crystal; symmetry; case; theory; remark; result; experimental value
ZrSSe; P3m1; -; rev-vdW-DF2; -; average volume per atom 23.8 A^3/atom; -
rhombohedral MoTaSi2; R-3m; -; DFT (r2SCAN); -; ΔHf 0.14 eV per atom; -
WMo3S8; Pmm2; -; PBE+D3(BJ); -; average volume per atom 17.3 A^3/atom; -
BaSnHf2O6; P4/mmm; -; revPBE; -; computed band gap Eg 3.22 eV; -
zinc blende GaAs; F-43m; (001)-plane biaxial strain: +3%, cell clamped out of plane; SevenNet-0 (machine-learned potential); -; lowest zone-centre optic mode frequency (negative when imaginary) 202.0 cm⁻¹; -
Nb2WMo2; I4/mmm; -4.5% uniaxial strain along [100]; DFT (PBE); -; average volume per atom 16.3 A^3/atom; -
cubic LaPb3; Pm-3m; -; DFT (PBEsol); -; "crystallographic density Dx 10.86 g/cm³; mean NN distance 3.451 Å; lattice parameter a 4.881 Å; average distance from the Pb site to its 12 nearest neighbors 3.451 Å"; a = 4.89 Å (L1_2)
YRe2SiC; Cmcm; at 8 GPa; DFT (PBE); -; "lattice parameter a 3.882 Å; cell length b 10.80 Å; unit-cell parameter c 7.207 Å; crystallographic density Dx 11.02 g/cm³; mean NN distance 2.183 Å; minimum first-shell distance around Y 2.687 Å"; -
beta-FeB; Pnma; (001) in-plane biaxial strain of -1.2%; DFT (PBE); doubtful; ΔE vs. the undeformed cell 3.714 meV atom⁻¹; -
trigonal Sc2Ge2Te5; P-3m1; at p = 2 GPa; GLLB-SC; -; directionally averaged hole effective mass (harmonic mean) 0.293 m_e; -
Zn3CoBr8; -; sheet; DFT-LDA; -; WF 6.12 eV; -
trigonal Al3N2P; P3m1; -; DFT (PBE); -; electronic DOS in a window of about ±0.4 eV centered on the Fermi energy 0.073 states/eV per atom; -
rhombohedral ordered Sn0.2Si0.8C; R3m; (0001) in-plane biaxial strain of +1%; PBE+D3; -; computed band gap Eg 1.25 eV; -
KPbCl3; Pm-3m; -; DFT (PBE); -; electron effective mass m* 0.28 m_e; -
cubic InC; Fm-3m; -; rSCAN; -; "electronic DOS in a window of about ±0.2 eV centered on the Fermi energy 0.505 states/eV per atom; average vF 7.992 10⁵ m/s"; -
tetragonal LuTaO4; I4_1md; -; DFT (PBE); -; computed band gap Eg 3.37 eV; -
rhombohedral Sb; R-3m; at p = 1 GPa; LDA (VWN); doubtful: the k-mesh, or the interpolation on it, may be too coarse; electronic DOS in a window of about ±0.2 eV centered on the Fermi energy 0.077 states/eV per atom; -
α-Ti; -; [0001]–[1-100] shear strain: +1.8%; DFT (r2SCAN); -; lowest zone-centre optic mode frequency (negative when imaginary) 147.5 cm⁻¹; -
CoAu3AgCd3; P4mm; -0.8% uniaxial strain along [001]; PET-OMat-S (machine-learned potential); -; average volume per atom 18.1 A^3/atom; -
hexagonal SnC; P6_3mc; -; DFT (PBEsol); -; average volume per atom 15.9 A^3/atom; -
cubic CsLiCrO4; F-43m; (111) in-plane biaxial strain of +3%; PET-MAD-S 1.6 (machine-learned potential); -; lowest zone-centre optic mode frequency (negative when imaginary) 28.50 cm⁻¹; -
orthorhombic LiMnO2; Fddd; (001) in-plane biaxial strain of -1.5%; DFT (PBEsol); -; "lattice parameter a 7.777 Å; cell length b 7.837 Å; unit-cell parameter c 9.364 Å; crystallographic density Dx 4.370 g/cm³; mean NN distance 1.916 Å; minimum first-shell distance around O 1.887 Å"; unstrained LiMnO2 (orthorhombic, Pmmn): density 4.2 g/cm³
TiSSe; -; sheet, uniaxially strained in-plane by -1.2%, normal to a shortest lattice vector; GFN1-xTB (tight binding); -; "ΔE vs. the undeformed cell 0.695 meV atom⁻¹; σ2D (uniaxial, tensile positive) -0.464 N/m"; -
orthorhombic AuScZr2O6; Pmm2; -; DFT (PBEsol); -; ΔHf -2.68 eV per atom; -
orthorhombic CaMgTi2O6; Imm2; -; DFT (PBE); -; electron effective mass m* 0.88 m_e; -
tetragonal MgLa2SiO6; P4/mmm; -; SevenNet-l3i5 (machine-learned potential); -; lowest zone-centre optic mode frequency (negative when imaginary) -282.1 cm⁻¹; -
cubic SrTiO3; Pm-3m; -; SevenNet-l3i5 (machine-learned potential); -; "Voigt–Reuss–Hill shear modulus 99.72 GPa; E_VRH 249.1 GPa; elastic stiffness constant C11 300.5 GPa; elastic stiffness constant C12 97.94 GPa; elastic stiffness constant C44 98.69 GPa; Poisson's ratio νH in the Hill approximation 0.249"; shear modulus 116.78 GPa (perovskite, 298 K, Hill average of single-crystal elastic constants, ultrasonic pulse), Young's modulus 285 GPa, C11 317.6 GPa (cubic perovskite, single crystal, 295 K), C12 103 GPa (cubic perovskite), C44 127 GPa (cubic), Poisson's ratio 0.226 (perovskite, 298 K, Hill average of single-crystal elastic constants, ultrasonic pulse)
tetragonal SrAl2ZrO6; P4/mmm; -; DFT (r2SCAN); -; computed band gap Eg 2.12 eV; -
NbSiC2; R3m; -; DFT (PBEsol); -; ΔHf 0.13 eV per atom; -
Mg8S5Se3; P3m1; -; DFT (PBEsol); -; "lowest zone-centre optic mode frequency (negative when imaginary) 26.85 cm⁻¹; average high-frequency dielectric constant 4.396; orientationally averaged refractive index in the long-wavelength limit 2.097; optical anisotropy Δn (ne − no) 0.004"; -
trigonal WTaS3Se; P3m1; -; PBE+D3(BJ); -; "elastic stiffness constant C33 70.59 GPa; elastic stiffness constant C44 14.41 GPa; Poisson's ratio νH in the Hill approximation 0.239"; -
rock salt YP; Fm-3m; -; DFT (PBE); -; average volume per atom 22.8 A^3/atom; volume 22.57 Å³/atom (diffraction)